NbTa<sub>5</sub>CN<sub>2</sub> (space group No. 156)
functional: PET-OMat-S (machine-learned potential)
enthalpy of formation: -0.77 eV per atom

Mo<sub>6</sub>W (space group No. 166)
functional: PET-OMat-S (machine-learned potential)
wavenumber of the lowest-lying optical phonon at the Brillouin zone centre (negative if imaginary): 145.4 1/cm

Ca<sub>5</sub>B<sub>3</sub>O<sub>9</sub>F (space group No. 8)
functional: MACE-MPA-0 (machine-learned potential)
atomic volume: 13.0 Å³/atom
expt.: volume = 12.59 Å³/atom (diffraction)

GaPt<sub>2</sub>Mg (space group No. 139)
functional: PBEsol
bulk modulus: 172 GPa

GaAlSTe<sub>2</sub> (space group No. 9)
functional: PBEsol
aggregate compressional wave velocity V<sub>P</sub>: 3.275 km/s
isotropic aggregate V<sub>S</sub>: 1.953 km/s
Debye temperature from elastic constants: 211.4 K

AlAgSe<sub>2</sub> (space group No. 156), (0001) plane strained biaxially by -1%
functional: LDA
atomic volume: 20.1 Å³/atom
expt.: unstrained AlAgSe2 (I-42d): volume = 23.83 Å³/atom (diffraction)

NbAlPb<sub>2</sub>O<sub>6</sub> (space group No. 25)
functional: r2SCAN+rVV10
atomic volume: 12.2 Å³/atom

Ba2SiS2Se2 (space group P21/m)
functional: PBEsol
direction-averaged hole mass m<sub>h</sub> (harmonic mean): 0.847 m0
polycrystalline shear modulus in the Voigt-Reuss-Hill approximation: 17.87 GPa
Hill-averaged Young's modulus: 45.35 GPa
Poisson's ratio from the Hill-averaged bulk and shear moduli: 0.269
aggregate compressional wave velocity V<sub>P</sub>: 3.542 km/s
isotropic aggregate V<sub>S</sub>: 1.991 km/s

chalcopyrite AgAlS2 (space group I-42d), at 0.5 GPa
functional: r2SCAN+D3(BJ)
computed min. direct gap: 2.597 eV
expt.: AgAlS2 (I-42d) at ambient pressure: band gap = 3.19 eV (single crystal, 300 K, thermoreflectance)

BaSrPtI (space group P21/m)
functional: HSE06
atomic volume: 35.8 Å³/atom

GeSi<sub>2</sub> (space group No. 119), under uniaxial strain of -1.2% in the [001] direction
functional: LDA
atomic volume: 20.4 Å³/atom

Zn<sub>3</sub>CaO<sub>4</sub> (space group No. 160)
functional: LDA
direction-averaged hole mass m<sub>h</sub> (harmonic mean): 1.000 m0

RhAuZr (space group No. 107)
functional: r2SCAN
remark: without LO-TO splitting
highest phonon wavenumber at q = 0 (without LO–TO splitting): 183 1/cm

La2ScGe2 (space group Immm)
functional: r2SCAN
enthalpy of formation: -0.85 eV per atom

Li<sub>4</sub>Cs<sub>2</sub>Br<sub>5</sub>Cl (space group No. 121), +2.4% shear, axes [100] and [001]
functional: PBEsol
remark: without LO-TO splitting
highest phonon wavenumber at q = 0 (without LO–TO splitting): 377 1/cm

ordered Cs<sub>0.5</sub>Rb<sub>0.5</sub>NaTiO<sub>3</sub> (space group No. 38), under uniaxial strain of +3.6% in the [100] direction
functional: r2SCAN
strain energy E<sub>s</sub>: 12.23 meV per atom
uniaxial stress (tension positive): 7.072 GPa

Cd3Nb2O8 (space group C2/m)
functional: PBEsol
bulk modulus: 106 GPa

CdNbPt2 (space group P4/mmm)
functional: PBEsol
remark: doubtful
Fermi velocity averaged over the Fermi surface: 6.265 10⁵ m/s

ZnTa<sub>4</sub>C<sub>2</sub>P (space group No. 187)
functional: PBEsol
remark: without LO-TO splitting
highest phonon wavenumber at q = 0 (without LO–TO splitting): 668 1/cm

Mg<sub>3</sub>BN<sub>3</sub> (space group No. 123)
functional: r2SCAN
remark: without LO-TO splitting
highest phonon wavenumber at q = 0 (without LO–TO splitting): 1777 1/cm

VTi<sub>2</sub>Ge<sub>6</sub> (space group No. 21)
functional: r2SCAN+SOC
atomic volume: 15.3 Å³/atom

PdNa<sub>2</sub>O<sub>3</sub> (space group No. 12)
functional: r2SCAN
wavenumber of the lowest-lying optical phonon at the Brillouin zone centre (negative if imaginary): 142.0 1/cm
average ε<sub>∞</sub>: 5.567
directionally averaged long-wavelength refractive index: 2.359

Li2CuRh3S6 (space group R-3)
functional: HSE06
enthalpy of formation: -0.85 eV per atom

CdNaRbO<sub>2</sub> (space group No. 12)
functional: MACE-MPA-0 (machine-learned potential)
remark: without LO-TO splitting
highest phonon wavenumber at q = 0 (without LO–TO splitting): 432 1/cm

YScIn2N4 (space group P4mm), -2% biaxial strain in the (001) plane
functional: HISS
atomic volume: 12.3 Å³/atom

InV<sub>2</sub>Nb (space group No. 123)
functional: HSE06
density of states N(E) averaged over approximately E<sub>F</sub> ± 0.4 eV: 0.551 states/eV per atom
maximum phonon frequency at Γ (simulation cell): 294.2 1/cm
enthalpy of mixing ΔH<sub>mix</sub> from the P4/mmm end members Nb<sub>3</sub>In and V<sub>3</sub>In: 71.46 meV per atom

TiSc<sub>2</sub>SiC (space group No. 123)
functional: HSE06
wavenumber of the lowest-lying optical phonon at the Brillouin zone centre (negative if imaginary): 120.0 1/cm

ordered BeSn<sub>0.5</sub>Si<sub>0.5</sub>P<sub>2</sub> (space group No. 82)
functional: PBE0
computed min. direct gap: 2.564 eV

FeTi<sub>2</sub>B<sub>6</sub> (space group No. 166)
functional: HSE06
bulk modulus: 251 GPa

ZrCaO<sub>3</sub> (space group No. 167)
functional: MACE-MPA-0 (machine-learned potential)
wavenumber of the lowest-lying optical phonon at the Brillouin zone centre (negative if imaginary): -133.4 1/cm

ordered SrZn<sub>0.5</sub>Cd<sub>0.5</sub>C<sub>2</sub>N<sub>4</sub> (space group No. 38)
functional: r2SCAN
mean separation ⟨d⟩ between cadmium and its 4 closest neighbors: 2.178 Å

VW<sub>3</sub>Se<sub>4</sub>Te<sub>4</sub> (space group No. 25)
functional: TM
density of states N(E) averaged over approximately E<sub>F</sub> ± 0.4 eV: 0.312 states/eV per atom